DFT results

1. monoclinic GaAl3N4 (gallium aluminum nitride) (Cm), +0.5% biaxial strain parallel to (001): DFT-PBEsol length of lattice vector a 11.51 Å, b-axis lattice constant 3.146 Å, unit-cell edge length c 5.409 Å, theoretical density 3.988 g cm⁻³, average nearest-neighbor distance 1.901 Å, minimum first-shell distance around Ga 1.936 Å
2. orthorhombic Au-In-Sn compound Au4In3Sn (Pmm2), uniaxially strained by -2.4% along [001]: DFT-PBE length of lattice vector a 3.833 Å, b-axis lattice constant 4.386 Å, unit-cell edge length c 10.48 Å, theoretical density 11.79 g cm⁻³, average nearest-neighbor distance 2.801 Å, minimum first-shell distance around Au 2.791 Å
3. trigonal In2PAs (P3m1): DFT-PBE length of lattice vector a 4.286 Å, unit-cell edge length c 7.045 Å, theoretical density 4.972 g cm⁻³, average nearest-neighbor distance 2.610 Å, minimum pair distance r_min around In sites 2.591 Å
4. rhombohedral bismuth ferrite (R3c): DFT-r2SCAN length of lattice vector a 5.574 Å, unit-cell edge length c 13.84 Å, theoretical density 8.370 g cm⁻³, average nearest-neighbor distance 2.015 Å, minimum first-shell distance around Bi 2.287 Å, maximum first-shell bond length around bismuth 2.494 Å [experiment: a = 5.578, c = 13.865 Å (powder XRD), density = 8.37 g/cm³]
5. trigonal Ag5Pb2O6 (silver lead oxide) (P-31m), -1.5% biaxial strain parallel to (11-20): DFT-PBE length of lattice vector a 6.018 Å, unit-cell edge length c 6.405 Å, theoretical density 8.534 g cm⁻³, average nearest-neighbor distance 2.169 Å, minimum first-shell distance around Pb 2.271 Å, maximum first-shell bond length around lead 2.286 Å [experiment: unstrained Ag5Pb2O6 (P-31m): a = 5.932, c = 6.41 Å]
6. hexagonal WAsBr (P-6m2), under 4 GPa: rev-vdW-DF2 length of lattice vector a 3.110 Å, unit-cell edge length c 13.39 Å, theoretical density 10.03 g cm⁻³, average nearest-neighbor distance 2.623 Å, minimum first-shell distance around W 2.595 Å, maximum first-shell bond length around tungsten 2.651 Å
7. rhombohedral Ga6AlP2As5 (R3m), uniaxially strained by +1% along [0001]: DFT-r2SCAN length of lattice vector a 3.958 Å, unit-cell edge length c 68.64 Å, theoretical density 4.717 g cm⁻³, average nearest-neighbor distance 2.418 Å, minimum first-shell distance around As 2.438 Å, maximum first-shell bond length around arsenic 2.469 Å
8. V3As2Se3 (P-62m): DFT-PBEsol length of lattice vector a 7.016 Å, unit-cell edge length c 3.205 Å, theoretical density 6.559 g cm⁻³, average nearest-neighbor distance 2.482 Å